Calculated properties

At the SevenNet-0 (machine-learned potential) level, HfSiO4 in I-4m2, No. 119 (remark: without LO-TO splitting) shows a highest optical phonon frequency at Γ of 757 cm^-1. When HfSiO4 (I41/amd) is measured, the highest zone-centre phonon is 1018 cm⁻¹ (Raman spectroscopy). According to LDA, Mg3ZnO4 in Pm-3m, No. 221 (pressure: 20 GPa) (remark: without LO-TO splitting) has a highest optical phonon frequency at Γ of 609 cm^-1.